Relaxed structures from a DFT study of I on Sb's site in GaSb (F-43m)

They can include metastable forms and reference structures, such as a clean host or a free molecule. Learned potentials proposed many of the starting structures, and made any amorphous part.

A periodic cell (Ga64ISb63), relaxed in r2SCAN+rVV10:
128
Lattice="-12.2093 0 12.2093 0 12.2093 12.2093 -12.2093 12.2093 0" pbc="T T T"
Ga -11.16 11.675 1.042
Ga -9.387 11.818 2.821
Ga -3.043 0.028 3.052
Ga -3.103 6.134 3.055
Ga -6.055 9.092 3.079
Ga -0.278 3.394 3.272
Sb -4.574 4.564 4.581
Sb -7.618 7.595 4.59
Sb -13.719 13.716 4.624
Sb -10.723 10.527 4.669
Ga -9.177 15.178 6.018
Ga -6.091 6.077 6.117
Ga -18.3 12.215 6.113
Ga -12.175 12.166 6.134
Ga -15.245 15.279 6.133
Ga -9.13 9.092 6.154
Sb -7.627 4.563 7.634
Sb -10.713 7.613 7.621
Sb -4.579 7.635 7.63
Sb -13.748 10.661 7.627
Sb -7.635 10.688 7.618
Sb -16.775 13.745 7.642
Sb -10.684 13.735 7.634
Sb -13.723 16.82 7.65
Ga -9.155 6.131 9.103
Ga -9.181 18.265 9.097
Ga -9.154 0.024 9.16
Ga -3.038 6.142 9.171
Ga -12.216 9.143 9.162
Ga -6.093 9.176 9.153
Ga -15.261 12.193 9.156
Ga -9.157 12.204 9.156
Ga -18.286 15.278 9.173
Ga -12.214 15.263 9.162
Sb -10.76 4.636 10.535
Sb -13.752 7.612 10.665
Sb -7.638 7.645 10.659
Sb -16.79 10.661 10.669
Sb -10.69 10.682 10.677
Sb -4.562 10.717 10.655
Sb -19.794 13.713 10.696
Sb -13.739 13.729 10.681
Sb -7.626 13.73 10.678
Sb -16.769 16.818 10.695
Sb -10.684 16.781 10.685
Sb -13.711 19.866 10.708
Ga -8.941 3.385 11.933
Ga -12.214 6.102 12.202
Ga -6.045 6.198 12.199
Ga -15.255 9.144 12.201
Ga -9.156 9.162 12.199
Ga -2.968 9.265 12.201
Ga -18.283 12.166 12.241
Ga -12.209 12.207 12.21
Ga -6.097 12.198 12.207
Ga -9.149 15.248 12.205
Ga -15.256 15.263 12.206
Ga -6.07 18.237 12.197
Ga -12.192 18.32 12.227
I -11.103 2.245 13.32
Sb -13.882 4.639 13.657
Sb -16.795 7.613 13.707
Sb -10.704 7.65 13.715
Sb -19.747 10.529 13.696
Sb -13.742 10.682 13.728
Sb -7.633 10.684 13.732
Sb -16.784 13.734 13.734
Sb -10.683 13.736 13.735
Sb -4.569 13.742 13.718
Sb -13.733 16.782 13.735
Sb -7.631 16.774 13.742
Sb -16.725 19.931 13.732
Sb -10.676 19.866 13.744
Sb -19.78 16.884 13.75
Sb -13.628 22.961 13.802
Ga -18.403 15.177 15.238
Ga -15.325 18.263 15.237
Ga -9.166 6.165 15.251
Ga -12.22 9.163 15.263
Ga -6.094 9.184 15.269
Ga -15.263 12.204 15.262
Ga -9.158 12.205 15.26
Ga -12.214 15.248 15.268
Ga -6.1 15.244 15.259
Ga -9.165 18.31 15.254
Ga -12.303 21.265 15.34
Sb -20.097 13.597 16.53
Sb -16.863 16.728 16.747
Sb -13.758 7.647 16.783
Sb -16.801 10.688 16.784
Sb -10.685 10.684 16.786
Sb -13.741 13.729 16.793
Sb -7.626 13.726 16.791
Sb -10.677 16.773 16.787
Sb -13.794 19.716 16.827
Sb -19.831 19.862 16.795
Sb -16.763 22.906 16.796
Sb -22.874 16.886 16.851
Ga -18.461 12.225 18.168
Ga -15.265 9.178 18.327
Ga -9.147 9.183 18.323
Ga -12.211 12.198 18.322
Ga -15.306 15.246 18.29
Ga -9.159 15.244 18.317
Ga -12.223 18.239 18.344
Ga -18.331 18.281 18.297
Ga -15.269 21.329 18.308
Ga -12.218 6.198 18.375
Sb -16.893 13.717 19.736
Sb -10.699 13.742 19.848
Sb -19.88 16.732 19.768
Sb -16.799 19.81 19.827
Sb -13.766 10.721 19.859
Sb -13.758 16.722 19.852
Sb -22.894 19.931 19.903
Sb -19.826 22.906 19.859
Ga -15.299 12.321 21.334
Ga -18.338 15.248 21.324
Ga -12.218 9.264 21.449
Ga -12.337 15.122 21.417
Ga -15.276 18.273 21.351
Ga -18.318 21.329 21.356
Sb -19.797 19.717 22.835
Sb -16.772 16.721 22.871
Sb -13.622 13.462 23.004
Sb -22.818 22.953 22.996
Ga -15.207 15.121 24.292
Ga -21.285 21.261 24.328

A periodic cell (Ga64ISb63, charge -2), relaxed in r2SCAN+rVV10:
128
Lattice="-12.2093 0 12.2093 0 12.2093 12.2093 -12.2093 12.2093 0" pbc="T T T"
Ga -9.165 6.156 3.045
Ga -6.098 3.078 3.058
Ga -0.351 3.456 3.407
Sb -10.674 10.724 4.501
Sb -4.583 4.625 4.587
Sb -7.634 7.684 4.574
Sb -13.772 13.693 4.621
Ga -9.151 3.078 6.111
Ga -3.054 3.083 6.109
Ga -6.103 6.162 6.105
Ga -9.183 9.241 6.056
Ga -18.303 12.221 6.114
Ga -12.16 12.173 6.102
Ga -12.214 6.088 6.15
Sb -7.621 4.625 7.625
Sb -10.698 7.72 7.58
Sb -4.578 7.7 7.632
Sb -13.741 10.698 7.624
Sb -7.628 10.756 7.574
Sb -16.787 13.774 7.631
Sb -10.688 13.764 7.62
Sb -13.742 16.833 7.641
Ga -9.135 6.244 9.065
Ga -6.09 9.271 9.138
Ga -15.27 12.222 9.148
Ga -9.152 12.236 9.143
Ga -6.101 3.082 9.154
Ga -15.252 6.098 9.167
Ga -3.054 6.16 9.158
Ga -12.219 9.182 9.164
Ga -12.213 15.287 9.154
Sb -10.676 4.723 10.534
Sb -19.798 13.693 10.648
Sb -13.731 7.644 10.688
Sb -7.599 7.71 10.656
Sb -16.793 10.697 10.677
Sb -10.68 10.714 10.68
Sb -4.525 10.758 10.678
Sb -13.742 13.755 10.678
Sb -7.62 13.762 10.676
Sb -16.781 16.832 10.678
Sb -10.689 16.817 10.683
Sb -13.731 19.893 10.689
Ga -8.802 3.456 11.86
Ga -18.266 6.089 12.205
Ga -12.192 6.119 12.222
Ga -6.009 6.245 12.193
Ga -21.306 9.153 12.152
Ga -15.253 9.183 12.2
Ga -9.147 9.186 12.206
Ga -3.006 9.244 12.231
Ga -12.206 12.236 12.212
Ga -6.088 12.236 12.209
Ga -15.264 15.288 12.206
Ga -9.145 15.291 12.203
Ga -12.202 18.365 12.217
Ga -18.314 12.174 12.258
Ga -23.84 12.314 12.786
Sb -13.882 4.725 13.739
Sb -16.837 7.722 13.722
Sb -10.684 7.668 13.735
Sb -19.914 10.727 13.748
Sb -13.737 10.714 13.739
Sb -7.623 10.713 13.739
Sb -16.797 13.764 13.732
Sb -10.68 13.773 13.739
Sb -4.564 13.762 13.745
I -22.897 15.174 13.731
Sb -13.736 16.818 13.73
Sb -7.625 16.819 13.744
Sb -19.692 16.938 13.734
Sb -16.734 19.935 13.75
Sb -10.683 19.905 13.735
Sb -13.661 22.938 13.72
Ga -21.933 12.322 14.696
Ga -9.174 6.122 15.247
Ga -18.36 9.242 15.237
Ga -3.045 12.173 15.22
Ga -15.351 6.244 15.283
Ga -12.212 9.186 15.273
Ga -6.108 9.181 15.278
Ga -15.274 12.236 15.268
Ga -9.155 12.234 15.264
Ga -18.401 15.2 15.288
Ga -12.216 15.29 15.273
Ga -15.305 18.3 15.265
Ga -12.27 21.361 15.318
Sb -20.103 13.591 16.525
Sb -13.762 7.709 16.82
Sb -10.678 10.712 16.796
Sb -16.842 10.756 16.792
Sb -13.741 13.761 16.8
Sb -7.621 13.757 16.797
Sb -16.831 16.754 16.776
Sb -10.675 16.818 16.793
Sb -13.76 19.785 16.813
Sb -19.842 19.851 16.787
Sb -16.779 22.906 16.798
Sb -22.897 16.935 16.938
Ga -18.422 12.374 18.205
Ga -21.34 15.2 18.228
Ga -9.139 9.181 18.313
Ga -15.279 9.27 18.331
Ga -12.208 12.234 18.332
Ga -15.285 15.272 18.341
Ga -18.318 18.309 18.311
Ga -15.26 21.353 18.316
Ga -12.227 6.244 18.412
Sb -16.783 13.714 19.844
Sb -19.853 16.755 19.798
Sb -16.784 19.831 19.843
Sb -13.739 10.756 19.896
Sb -10.673 13.761 19.855
Sb -13.719 16.752 19.889
Sb -22.877 19.933 19.895
Sb -19.828 22.908 19.851
Ga -18.287 15.271 21.341
Ga -21.363 18.299 21.326
Ga -12.186 9.241 21.415
Ga -9.199 12.174 21.375
Ga -18.311 21.352 21.368
Ga -15.146 12.373 21.482
Ga -12.233 15.194 21.455
Sb -16.739 16.751 22.908
Sb -19.813 19.785 22.87
Sb -22.904 22.934 22.968
Sb -13.463 13.584 23.165
Ga -15.173 15.194 24.395

A periodic cell (Ga64ISb63, charge -1, atomic moments summing to 0.6 μB), relaxed in r2SCAN+rVV10:
128
Lattice="-12.2093 0 12.2093 0 12.2093 12.2093 -12.2093 12.2093 0" pbc="T T T"
Ga -11.174 11.676 1.033
Ga -9.402 11.951 2.806
Ga -3.106 6.14 3.059
Ga -6.069 9.123 3.067
Ga -0.264 3.338 3.269
Sb -4.575 4.571 4.585
Sb -7.622 7.62 4.587
Sb -10.707 10.568 4.643
Sb -13.738 13.695 4.629
Ga -9.165 15.194 6.039
Ga -6.096 6.095 6.114
Ga -9.145 9.123 6.137
Ga -18.303 12.201 6.116
Ga -12.177 12.158 6.135
Ga -15.247 15.271 6.13
Sb -7.625 4.57 7.634
Sb -10.701 7.63 7.62
Sb -4.582 7.65 7.63
Sb -13.749 10.659 7.633
Sb -7.634 10.698 7.61
Sb -16.784 13.748 7.635
Sb -10.689 13.739 7.635
Sb -13.73 16.819 7.646
Ga -9.154 6.137 9.103
Ga -3.038 6.149 9.171
Ga -12.214 9.141 9.167
Ga -6.102 9.187 9.155
Ga -15.267 12.198 9.152
Ga -9.157 12.207 9.153
Ga -18.29 15.271 9.171
Ga -12.212 15.271 9.162
Sb -10.74 4.629 10.538
Sb -13.739 7.606 10.681
Sb -7.635 7.641 10.662
Sb -16.785 10.66 10.669
Sb -10.686 10.684 10.682
Sb -4.562 10.72 10.651
Sb -19.791 13.696 10.68
Sb -13.742 13.734 10.675
Sb -7.632 13.735 10.683
Sb -16.773 16.818 10.687
Sb -10.685 16.797 10.683
Sb -13.72 19.882 10.703
Ga -8.944 3.338 11.944
Ga -12.21 6.076 12.209
Ga -6.057 6.173 12.204
Ga -15.253 9.142 12.205
Ga -9.158 9.153 12.203
Ga -2.995 9.254 12.213
Ga -18.283 12.16 12.241
Ga -12.211 12.211 12.208
Ga -6.099 12.197 12.205
Ga -15.254 15.271 12.205
Ga -9.155 15.264 12.205
Ga -12.19 18.345 12.219
Ga -6.065 18.255 12.201
I -11.114 2.265 13.308
Sb -13.879 4.631 13.684
Sb -16.797 7.63 13.719
Sb -10.703 7.637 13.72
Sb -19.772 10.569 13.713
Sb -13.739 10.686 13.733
Sb -7.636 10.683 13.733
Sb -16.784 13.742 13.728
Sb -10.683 13.741 13.735
Sb -4.576 13.738 13.726
Sb -13.731 16.802 13.727
Sb -7.629 16.786 13.743
Sb -19.791 16.859 13.746
Sb -16.753 19.919 13.726
Sb -10.677 19.89 13.74
Sb -13.661 22.962 13.772
Ga -9.17 6.141 15.25
Ga -15.312 18.289 15.236
Ga -12.219 9.156 15.264
Ga -6.108 9.166 15.27
Ga -15.267 12.21 15.262
Ga -9.16 12.204 15.261
Ga -3.059 12.209 15.263
Ga -18.381 15.195 15.252
Ga -6.102 15.249 15.262
Ga -12.214 15.266 15.26
Ga -9.168 18.329 15.25
Ga -12.303 21.304 15.33
Sb -20.055 13.629 16.572
Sb -16.841 16.751 16.748
Sb -13.755 7.641 16.79
Sb -16.806 10.699 16.787
Sb -10.686 10.683 16.786
Sb -13.734 13.736 16.786
Sb -7.627 13.724 16.793
Sb -10.675 16.786 16.787
Sb -22.882 16.858 16.84
Sb -13.778 19.738 16.822
Sb -19.839 19.844 16.792
Sb -16.783 22.891 16.794
Ga -18.432 12.258 18.196
Ga -15.264 9.187 18.322
Ga -9.156 9.165 18.318
Ga -12.214 12.2 18.321
Ga -9.159 15.249 18.317
Ga -15.289 15.265 18.293
Ga -18.325 18.284 18.301
Ga -12.218 18.258 18.348
Ga -15.27 21.33 18.31
Ga -12.21 6.176 18.366
Sb -16.862 13.736 19.765
Sb -10.694 13.741 19.845
Sb -19.877 16.753 19.786
Sb -16.795 19.811 19.833
Sb -19.834 22.891 19.845
Sb -13.765 10.72 19.86
Sb -13.741 16.729 19.862
Sb -22.902 19.918 19.886
Ga -18.33 15.263 21.343
Ga -21.385 18.286 21.315
Ga -12.209 9.254 21.433
Ga -9.155 12.21 21.359
Ga -15.275 12.322 21.353
Ga -12.325 15.119 21.427
Ga -15.266 18.276 21.359
Ga -18.319 21.33 21.359
Sb -16.759 16.727 22.889
Sb -19.802 19.735 22.851
Sb -13.6 13.458 23.028
Sb -22.847 22.957 22.968
Ga -15.198 15.117 24.31
Ga -21.291 21.3 24.328

A periodic cell (Ga64ISb63, charge +1, atomic moments summing to 0.5 μB), relaxed in r2SCAN+rVV10:
128
Lattice="-12.2093 0 12.2093 0 12.2093 12.2093 -12.2093 12.2093 0" pbc="T T T"
Ga -6.105 6.106 0.004
Ga -6.108 3.06 3.061
Ga -9.148 6.099 3.061
Ga -3.066 6.12 3.066
Ga -6.096 9.149 3.063
Ga -0.163 3.202 3.228
Ga -8.996 12.049 3.211
Sb -4.577 4.584 4.581
Sb -7.629 7.635 4.58
Sb -10.718 10.665 4.604
Sb -13.774 13.72 4.619
Ga -6.103 0.004 6.107
Ga -9.148 3.06 6.101
Ga -3.069 3.065 6.127
Ga -12.205 6.106 6.104
Ga -6.102 6.107 6.107
Ga -0.008 6.121 6.124
Ga -9.145 9.149 6.114
Ga -15.259 9.161 6.105
Ga -3.054 9.155 6.108
Ga -12.21 12.222 6.136
Ga -6.097 12.202 6.112
Ga -9.168 15.269 6.135
Sb -7.628 4.584 7.632
Sb -10.686 7.638 7.631
Sb -4.577 7.633 7.632
Sb -13.739 10.686 7.636
Sb -7.628 10.687 7.631
Sb -16.789 13.738 7.63
Sb -13.735 16.793 7.633
Sb -10.681 13.741 7.651
Ga -6.082 3.065 9.14
Ga -9.144 6.12 9.143
Ga -0.008 9.145 9.148
Ga -3.062 12.2 9.148
Ga -15.26 6.109 9.158
Ga -3.051 6.107 9.158
Ga -18.314 9.161 9.159
Ga -12.207 9.163 9.158
Ga -6.1 9.155 9.155
Ga -15.262 12.216 9.156
Ga -9.15 12.206 9.165
Ga -12.214 15.271 9.166
Ga -6.106 15.263 9.161
Ga -9.162 18.317 9.159
Sb -19.8 13.72 10.643
Sb -10.703 4.61 10.661
Sb -13.738 7.641 10.68
Sb -7.627 7.635 10.683
Sb -16.782 10.685 10.679
Sb -10.682 10.688 10.684
Sb -4.576 10.685 10.683
Sb -13.734 13.738 10.684
Sb -7.629 13.74 10.685
Sb -16.786 16.793 10.684
Sb -10.681 16.793 10.685
Sb -13.735 19.846 10.684
Ga -8.979 3.203 12.047
Ga -0.157 12.037 12.054
Ga -12.203 6.136 12.215
Ga -6.085 6.122 12.201
Ga -3.06 9.146 12.203
Ga -15.261 9.163 12.212
Ga -9.148 9.167 12.205
Ga -18.283 12.222 12.207
Ga -12.208 12.212 12.211
Ga -6.106 12.206 12.205
Ga -15.253 15.27 12.204
Ga -9.157 15.263 12.211
Ga -3.077 15.266 12.22
Ga -12.215 18.309 12.204
Ga -9.164 21.337 12.214
Sb -13.759 4.611 13.715
Sb -16.788 7.638 13.732
Sb -10.682 7.655 13.737
Sb -19.814 10.664 13.698
Sb -13.734 10.688 13.736
Sb -7.629 10.69 13.737
I -22.891 13.707 13.735
Sb -16.769 13.74 13.736
Sb -10.682 13.74 13.736
Sb -4.592 13.74 13.737
Sb -13.734 16.792 13.737
Sb -7.629 16.791 13.736
Sb -10.682 19.823 13.737
Sb -16.788 19.85 13.741
Sb -19.81 16.826 13.759
Sb -13.764 22.87 13.772
Ga -9.16 6.137 15.259
Ga -12.213 9.167 15.27
Ga -6.104 9.162 15.262
Ga -15.254 12.206 15.268
Ga -9.157 12.212 15.262
Ga -3.08 12.221 15.266
Ga -18.283 15.269 15.25
Ga -12.208 15.263 15.261
Ga -15.259 18.317 15.257
Ga -12.203 21.338 15.256
Sb -13.735 7.635 16.791
Sb -16.788 10.687 16.79
Sb -10.682 10.69 16.79
Sb -13.734 13.74 16.789
Sb -7.63 13.738 16.789
Sb -19.818 13.783 16.809
Sb -22.87 16.825 16.817
Sb -16.782 16.799 16.791
Sb -10.683 16.792 16.789
Sb -13.737 19.841 16.79
Sb -19.835 19.851 16.793
Sb -16.792 22.894 16.792
Ga -9.156 9.162 18.314
Ga -12.214 12.206 18.312
Ga -15.258 15.263 18.312
Ga -18.313 18.317 18.315
Sb -13.737 10.685 19.842
Sb -16.788 13.747 19.84
Sb -10.682 13.74 19.826
Sb -19.837 16.798 19.846
Sb -13.737 16.796 19.839
Sb -16.787 19.846 19.841
Sb -22.887 19.85 19.84
Sb -19.836 22.894 19.837
Ga -9.154 12.22 21.339
Ga -12.198 15.265 21.342
Sb -13.755 13.773 22.873
Sb -16.789 16.797 22.891
Sb -19.838 19.841 22.89
Sb -22.859 22.869 22.865

A periodic cell (Ga27ISb26, charge +2), relaxed in HSE06:
54
Lattice="9.157 0 -9.157 0 9.157 -9.157 9.157 9.157 0" pbc="T T T"
I 10.687 10.627 -16.783
Sb 13.777 13.771 -16.722
Sb 16.776 16.769 -16.744
Sb 10.659 7.61 -13.705
Sb 7.619 10.659 -13.708
Sb 13.776 10.741 -13.695
Sb 10.751 13.771 -13.694
Sb 16.794 13.765 -13.725
Sb 13.751 16.812 -13.72
Ga 6.113 6.125 -12.201
Ga 9.177 9.173 -12.178
Ga 12.217 12.208 -12.155
Sb 10.635 4.612 -10.709
Sb 13.738 7.636 -10.669
Sb 7.63 7.655 -10.682
Sb 4.604 10.658 -10.699
Sb 10.693 10.687 -10.66
Sb 16.768 10.739 -10.703
Sb 7.644 13.733 -10.672
Sb 13.747 13.765 -10.676
Sb 10.726 16.769 -10.697
Ga 9.161 6.151 -9.153
Ga 9.163 12.207 -9.15
Ga 6.131 9.174 -9.137
Ga 12.216 9.155 -9.148
Ga 15.228 12.207 -9.147
Ga 12.201 15.238 -9.132
Sb 7.609 4.61 -7.678
Sb 4.606 7.61 -7.656
Sb 10.69 7.645 -7.626
Sb 7.652 10.686 -7.622
Sb 13.729 10.687 -7.627
Sb 10.69 13.718 -7.623
Ga 6.091 0.018 -6.109
Ga 3.063 3.05 -6.096
Ga 6.114 6.103 -6.079
Ga 12.221 6.155 -6.095
Ga 9.166 9.155 -6.101
Ga 6.157 12.208 -6.097
Ga 9.183 15.238 -6.111
Ga 8.987 3.263 -5.911
Ga 3.235 9.002 -5.92
Sb 4.582 4.575 -4.577
Sb 7.644 7.635 -4.579
Sb 10.686 10.688 -4.59
Ga 12.202 9.175 -3.07
Ga 9.167 12.207 -3.088
Ga 6.113 3.074 -3.045
Ga 3.082 6.104 -3.043
Ga 9.146 6.105 -3.045
Ga 6.116 9.129 -3.043
Ga 3.248 3.268 -0.178
Ga 8.996 9.002 -0.161
Ga 6.115 6.105 -0.011

A periodic cell (Ga27ISb26, charge +1, net moment 1 μB), relaxed in HSE06:
54
Lattice="9.157 0 -9.157 0 9.157 -9.157 9.157 9.157 0" pbc="T T T"
I 10.699 10.666 -16.774
Sb 13.766 13.767 -16.759
Sb 16.778 16.775 -16.745
Sb 10.662 7.621 -13.708
Sb 7.614 10.68 -13.699
Sb 13.762 10.73 -13.71
Sb 10.712 13.766 -13.708
Sb 16.794 13.753 -13.722
Sb 13.746 16.805 -13.724
Ga 6.115 6.123 -12.199
Ga 9.167 9.176 -12.186
Ga 12.209 12.22 -12.179
Sb 10.672 4.612 -10.697
Sb 7.64 7.648 -10.676
Sb 13.739 7.637 -10.675
Sb 4.613 10.678 -10.702
Sb 10.694 10.691 -10.667
Sb 16.778 10.73 -10.693
Sb 7.636 13.738 -10.679
Sb 13.75 13.752 -10.677
Sb 10.722 16.775 -10.693
Ga 6.129 9.175 -9.15
Ga 9.159 12.213 -9.156
Ga 6.093 3.061 -9.136
Ga 9.167 6.133 -9.147
Ga 12.219 9.159 -9.149
Ga 12.21 15.241 -9.14
Sb 4.606 7.619 -7.656
Sb 7.616 4.614 -7.642
Sb 10.693 7.645 -7.622
Sb 7.647 10.69 -7.623
Sb 13.737 10.688 -7.623
Sb 10.69 13.724 -7.624
Ga 6.101 0.018 -6.093
Ga 3.063 3.052 -6.094
Ga 0.02 6.085 -6.102
Ga 6.102 6.109 -6.087
Ga 12.22 6.132 -6.096
Ga 9.165 9.158 -6.098
Ga 6.137 12.219 -6.106
Ga 3.2 9.013 -5.961
Ga 9.004 3.191 -5.945
Sb 4.583 4.58 -4.574
Sb 7.639 7.636 -4.577
Sb 10.69 10.687 -4.578
Ga 3.061 0.017 -3.057
Ga 0.021 3.061 -3.065
Ga 3.072 6.109 -3.053
Ga 6.108 3.063 -3.048
Ga 9.15 6.109 -3.042
Ga 6.113 9.144 -3.046
Ga 3.216 3.191 -0.153
Ga 9.028 9.018 -0.127
Ga 6.118 6.11 -0.007

A periodic cell (Ga27ISb26), relaxed in HSE06:
54
Lattice="9.157 0 -9.157 0 9.157 -9.157 9.157 9.157 0" pbc="T T T"
Sb 13.824 13.89 -16.766
Sb 16.904 16.873 -16.697
Ga 18.216 15.154 -15.185
Sb 13.445 10.57 -14.023
Sb 10.635 7.512 -13.682
Sb 7.666 10.687 -13.678
Sb 16.716 13.596 -13.712
Sb 13.769 16.832 -13.713
Sb 10.708 13.893 -13.645
Ga 15.12 9.293 -12.345
Ga 12.174 12.139 -12.305
Ga 9.192 9.113 -12.173
Ga 18.187 12.037 -12.153
Ga 6.15 12.245 -12.165
Ga 15.244 15.2 -12.229
Sb 10.597 4.594 -10.813
Sb 13.765 13.594 -10.753
Sb 7.61 7.599 -10.705
Sb 13.734 7.669 -10.736
Sb 4.637 10.685 -10.651
Sb 10.68 10.69 -10.677
Sb 16.834 10.364 -10.641
Sb 7.669 13.791 -10.647
Sb 10.792 16.861 -10.574
Ga 15.326 12.035 -9.284
Ga 9.152 6.086 -9.167
Ga 15.366 6.268 -9.175
Ga 12.216 9.146 -9.168
Ga 12.296 15.149 -9.247
Ga 6.144 9.114 -9.123
Ga 9.179 12.229 -9.135
I 10.173 2.231 -8.136
Ga 1.029 8.651 -8.142
Sb 7.507 4.598 -7.718
Sb 4.638 7.516 -7.675
Sb 10.654 7.645 -7.659
Sb 7.637 10.691 -7.633
Sb 13.733 10.693 -7.648
Sb 10.694 13.772 -7.62
Ga 2.789 8.836 -6.368
Ga 6.12 0.061 -6.094
Ga 6.11 6.085 -6.082
Ga 12.212 6.201 -6.104
Ga 9.145 9.148 -6.096
Ga 6.005 12.136 -6.141
Ga 12.204 12.21 -6.112
Ga 8.925 3.402 -5.88
Sb 4.591 4.553 -4.57
Sb 7.578 7.674 -4.574
Sb 10.67 10.691 -4.582
Ga 3.074 6.083 -3.053
Ga 3.073 0.056 -3.045
Ga 9.142 6.27 -2.948
Ga 3.274 3.395 -0.233

A periodic cell (Ga27ISb26, charge -1, net moment 1 μB), relaxed in HSE06:
54
Lattice="9.157 0 -9.157 0 9.157 -9.157 9.157 9.157 0" pbc="T T T"
Sb 13.804 13.84 -16.788
Sb 16.855 16.879 -16.736
Ga 15.179 12.151 -15.277
Ga 18.211 15.207 -15.197
Sb 13.5 10.578 -13.971
Sb 10.654 7.557 -13.7
Sb 7.633 10.664 -13.678
Sb 16.748 13.615 -13.715
Sb 10.686 13.841 -13.667
Sb 13.754 16.791 -13.726
Ga 15.175 9.318 -12.29
Ga 12.195 12.153 -12.29
Ga 9.185 9.112 -12.174
Ga 6.144 12.236 -12.176
Ga 15.251 15.191 -12.222
Ga 18.189 12.041 -12.137
Sb 10.624 4.58 -10.805
Sb 7.623 7.586 -10.693
Sb 13.745 7.674 -10.739
Sb 4.642 10.666 -10.685
Sb 10.677 10.698 -10.678
Sb 13.762 13.612 -10.722
Sb 7.655 13.793 -10.663
Sb 16.898 10.357 -10.574
Sb 10.754 16.87 -10.617
Ga 15.339 12.04 -9.279
Ga 12.287 15.203 -9.251
Ga 9.16 6.058 -9.16
Ga 15.332 6.238 -9.164
Ga 12.218 9.151 -9.171
Ga 6.144 9.114 -9.131
Ga 9.178 12.247 -9.138
Ga 1.014 8.634 -8.151
I 10.183 2.252 -8.128
Sb 7.513 4.588 -7.692
Sb 4.62 7.564 -7.656
Sb 10.654 7.644 -7.658
Sb 7.637 10.699 -7.636
Sb 13.734 10.699 -7.646
Sb 10.693 13.801 -7.622
Ga 2.774 8.964 -6.381
Ga 6.092 0.022 -6.097
Ga 6.106 6.105 -6.095
Ga 12.199 6.156 -6.118
Ga 9.144 9.154 -6.093
Ga 12.198 12.224 -6.115
Ga 8.932 3.316 -5.892
Sb 4.59 4.571 -4.571
Sb 7.576 7.68 -4.564
Sb 10.672 10.699 -4.577
Ga 3.071 0.02 -3.069
Ga 3.061 6.1 -3.058
Ga 9.155 6.243 -2.981
Ga 3.265 3.311 -0.225

A periodic cell (Ga27ISb26, charge -2), relaxed in HSE06:
54
Lattice="9.157 0 -9.157 0 9.157 -9.157 9.157 9.157 0" pbc="T T T"
Ga 9.737 9.333 -17.744
Sb 13.892 13.791 -16.798
Sb 16.905 16.825 -16.779
Ga 11.611 9.33 -15.854
Ga 12.186 15.164 -15.282
Ga 15.246 18.201 -15.289
Ga 18.244 15.177 -15.186
Sb 13.478 10.396 -13.992
Sb 10.683 7.664 -13.849
Sb 7.561 10.571 -13.666
Sb 16.762 13.543 -13.718
Sb 13.74 16.677 -13.736
Sb 10.671 13.788 -13.576
Ga 12.209 6.211 -12.303
Ga 12.238 12.041 -12.315
Ga 9.183 9.039 -12.194
Ga 15.255 9.395 -12.217
Ga 15.265 15.114 -12.21
Ga 12.191 18.2 -12.225
Sb 10.695 4.626 -10.846
Sb 4.655 10.571 -10.751
Sb 7.63 7.521 -10.683
Sb 13.791 7.67 -10.74
Sb 10.674 10.633 -10.688
Sb 13.758 13.544 -10.711
Sb 7.648 13.748 -10.663
Sb 10.705 16.816 -10.567
Sb 17.026 10.402 -10.449
Ga 15.356 6.218 -9.151
Ga 12.225 9.095 -9.173
Ga 15.368 12.042 -9.194
Ga 12.296 15.177 -9.22
Ga 9.184 6.001 -9.138
Ga 6.125 9.04 -9.126
Ga 9.173 12.184 -9.142
I 10.68 3.045 -7.634
Sb 7.475 4.631 -7.626
Sb 10.682 7.579 -7.633
Sb 4.468 7.672 -7.622
Sb 7.629 10.635 -7.637
Sb 13.742 10.634 -7.628
Sb 10.69 13.743 -7.626
Ga 6.018 6.213 -6.106
Ga 9.145 9.095 -6.089
Ga 5.996 12.039 -6.076
Ga 12.207 12.181 -6.111
Ga 8.793 3.355 -5.743
Sb 4.57 4.588 -4.591
Sb 10.694 10.633 -4.574
Sb 7.579 7.67 -4.521
Ga 6.112 3.062 -3.048
Ga 9.164 6.216 -2.954
Ga 9.125 12.042 -2.954
Ga 3.416 3.353 -0.363

A periodic cell (Ga27ISb26, charge -4), relaxed in HSE06:
54
Lattice="9.157 0 -9.157 0 9.157 -9.157 9.157 9.157 0" pbc="T T T"
Ga 15.276 15.304 -18.109
Ga 11.616 11.262 -17.613
Sb 13.515 13.538 -17.073
Sb 17.008 16.98 -16.959
I 9.683 10.653 -15.449
Ga 15.175 12.289 -15.378
Ga 9.188 6.211 -15.311
Ga 6.226 9.148 -15.336
Sb 10.871 7.726 -13.92
Sb 13.708 10.593 -13.944
Sb 16.853 13.704 -13.856
Sb 13.794 16.715 -13.878
Sb 10.682 13.849 -13.683
Sb 7.28 10.69 -13.38
Ga 12.223 12.116 -12.36
Ga 3.202 9.114 -12.282
Ga 9.23 9.107 -12.349
Ga 15.325 15.202 -12.308
Ga 9.216 3.139 -12.164
Ga 12.062 6.091 -12.206
Ga 15.227 9.242 -12.23
Sb 7.753 7.533 -10.768
Sb 13.782 13.64 -10.798
Sb 10.786 16.806 -10.75
Sb 13.783 7.572 -10.732
Sb 16.932 10.597 -10.699
Sb 10.685 10.669 -10.744
Sb 7.593 13.814 -10.642
Sb 10.927 4.362 -10.507
Sb 4.361 10.648 -10.437
Ga 6.19 9.082 -9.306
Ga 12.308 15.226 -9.268
Ga 9.294 5.984 -9.221
Ga 12.252 9.12 -9.238
Ga 15.331 12.112 -9.238
Ga 9.17 12.229 -9.201
Ga 0.619 9.51 -9.095
Sb 7.608 4.586 -7.675
Sb 4.741 7.534 -7.731
Sb 10.688 7.641 -7.67
Sb 7.615 10.688 -7.697
Sb 13.753 10.665 -7.663
Sb 10.725 13.773 -7.683
Ga 3.076 9.348 -6.758
Ga 12.242 6.001 -6.259
Ga 3.078 3.067 -6.124
Ga 6.14 6.083 -6.105
Ga 9.174 9.205 -6.133
Ga 8.474 3.579 -5.425
Sb 7.636 7.679 -4.586
Sb 10.73 10.689 -4.567
Sb 4.564 4.612 -4.542
Ga 9.172 6.191 -2.993
Ga 5.809 3.091 -2.726
